Simulation summary

tetragonal ordered Hf0.25Zr0.75O2 (I-42m, #121) was studied in PBEsol, where its energy of mixing from HfO2 and ZrO2 in the P42/nmc structure equals 0.315 meV/atom. Within WC, the orthorhombic ordered W0.5Mo0.5 (100) surface (Cmmm, #65) (9.4 Å film) (remark: doubtful: it includes the strain energy of another functional's geometry) is found to have a surface energy of 3.90 J/m2. A 2D sheet of tetragonal Fe2PCl (P4mm, #99) (1 layer) was studied in rev-vdW-DF2 (remark: doubtful), where its density of states within about 0.2 eV of the Fermi level equals 0.724 states/eV per atom. monoclinic HfTaZr6Si8 (Pm, #6) was studied in rVV10, where its calculated band gap equals 0.00 eV. Within PBE, tetragonal Sr4ZrSn3O12 (P4/m, #83) is found to have an electron effective mass of 0.40 m_e. Within PBEsol, the Cu3Au-type TiPt3 (111) surface (6.8 Å film) is found to have a surface energy of 2.11 J/m2. Experimentally, Al0.25In0.75P (alloy, P63mc) has a band gap of 2.05 eV (nanostructure, 300 K, cathodoluminescence). cubic ordered Al0.25In0.75P (P-43m, #215) was studied in WC, where its calculated band gap equals 1.12 eV. Within BLYP, the (11-20) surface of LiFeN (P63mc) (4.4 Å film) (remark: doubtful: it includes the strain energy of another functional's geometry) is found to have a surface energy of 1.44 J/m2. Within HSE06@PBE, the (010) surface of GeSi2N4 (P21/m) (6.0 Å film) is found to have a calculated band gap of 2.96 eV. Within MACE-MPA-0 (machine-learned potential), tetragonal ScPO4 (I-4, #82) is found to have a formation energy of -3.00 eV/atom. A Si dopant on an Al site in cubic CoAl3 (Pm-3m, #221) (1 in 24) was studied in PBE (remark: doubtful: it includes the strain energy of another functional's geometry), where its substitution energy equals 0.51 eV. rhombohedral InAlO3 (R32, #155) was studied in PBEsol, where its mean electronic relative permittivity equals 4.131, its long-wavelength refractive index (mean over directions) equals 2.033 and its birefringence (extraordinary less ordinary index) equals -0.077. Within SevenNet-l3i5 (machine-learned potential), triclinic SnGeSi2O8 (P1, #1) is found to have a shear modulus (Hill average) of 15.94 GPa, a Young's modulus (Hill average) of 38.69 GPa, a highest zone-centre vibration of the computed cell of 1101 cm⁻¹, an energy of mixing from SnSiO4 and GeSiO4 in the C2 structure of -2.271 meV/atom, a Poisson's ratio (Hill average) of 0.213 and a longitudinal speed of sound in a polycrystal of 3.960 km/s. Within PBE+D3(BJ), rhombohedral GaSbTe3 (R3m, #160) is found to have a formation energy of -0.14 eV/atom. As measured, bulk ZrO2 (phase not stated) has a band gap of 5.8 eV (indirect). Within PBEsol, the orthorhombic ZrO2 (100) surface (Pca21, #29) (10.6 Å film) is found to have a calculated band gap of 3.67 eV. A 2D sheet of monoclinic ordered Sn0.5Ge0.5S (P21/m, #11) (2 layers) was studied in LDA, where its calculated band gap equals 0.81 eV. the monoclinic W2MoGeSi5 (010) surface (Cm, #8) (9.2 Å film) was studied in WC, where its density of states within about 0.2 eV of the Fermi level equals 0.563 states/eV per atom. In the lab, GaN (P63mc) shows a band gap of 3.4 eV (hexagonal). Within PBE, GaN is found to have a calculated widest gap near the Fermi level of 1.735 eV and a calculated gap between filled and empty levels of 1.735 eV. Within r²SCAN+D3(BJ), a 2D sheet of monoclinic InTeI (P21/c, #14) (1 layer) is found to have a mean distance to the nearest neighbour of 2.891 Å, a height between the outermost atoms of 3.815 Å, a lattice constant a of 7.720 Å and a lattice constant b of 8.129 Å. Within PBE+D3(BJ), a 2D sheet of 2H-TaS2 (2 layers) is found to have a mean distance to the nearest neighbour of 2.468 Å, a height between the outermost atoms of 9.031 Å and a mean spacing of the layers of 5.891 Å. monoclinic Hf2TiSnS8 (P2/m, #10) was studied in PET-OMAD-S+D3(BJ) (machine-learned potential), where its shear modulus (Hill average) equals 31.37 GPa, its Young's modulus (Hill average) equals 77.12 GPa and its Poisson's ratio (Hill average) equals 0.229. A neutral Ti monovacancy (site 3 of 4) in monoclinic Ti3CN2 (C2/m, #12) (36-atom cell, from the pure elements) was studied in r2SCAN, where its formation energy equals 5.28 eV. Experiment gives Ag2Te (P21/c) a = 8.162, b = 4.467, c = 8.973 Å (monoclinic beta phase, P21/c setting, on the paper's own axes) and a density of 8.405 g/cm³ (III, hessite, monoclinic, 298 K, natural mineral). beta-Ag2Te (P21/c) was studied in PBEsol, where its lattice constant a equals 7.840 Å, its lattice constant b equals 4.403 Å, its lattice constant c equals 8.995 Å, its density equals 8.708 g/cm³, its mean distance to the nearest neighbour equals 2.823 Å and its β of the conventional cell equals 122.5 °. A N dopant on a C site (next to 4 Si) in trigonal HfSiC2 (P3m1, #156) (25% N) was studied in HSE06, where its calculated widest gap near the Fermi level equals 1.004 eV and its calculated gap between filled and empty levels equals 0.000 eV. In experiments on bulk SiC (3C, F-43m), the smallest direct gap is 6.0 eV (298 K). The (110) surface of 3C-SiC (F-43m) (9.3 Å film, hydrogen-capped) was studied in r2SCAN, where its calculated smallest direct gap equals 2.434 eV. tetragonal Ta8CoNi3 (P422, #89) was studied in PBEsol, where its density of states within about 0.4 eV of the Fermi level equals 0.914 states/eV per atom. the 2H delafossite CuAlO2 (11-20) surface (7.1 Å film) was studied in RPBE (remark: doubtful: it includes the strain energy of another functional's geometry), where its surface energy equals 1.08 J/m2. the orthorhombic HfO2 (001) surface (Pbca, #61) (15.1 Å film) was studied in MS2, where its ionization potential equals 7.32 eV. tetragonal Sc2AsPO8 (I-4m2, #119) was studied in PBEsol, where its volume equals 11.1 Å³/atom. A neutral Ga monovacancy in tetragonal Zr2GaBiTe2 (P-4m2, #115) (24-atom cell, from the pure elements) was studied in rev-vdW-DF2 (remark: doubtful: it includes the strain energy of another functional's geometry), where its formation energy equals 0.27 eV. Experimentally, ZnS (phase not stated) has an ionisation energy of 7.5 eV. The (10-10) surface of 4H-ZnS (P63mc) (16.7 Å film) was studied in PBE, where its ionization potential equals 5.83 eV. orthorhombic ordered CuIn0.5Al1.5 (Fmm2, #42) was studied in WC (remark: doubtful: it includes the strain energy of another functional's geometry), where its formation energy equals -0.07 eV/atom.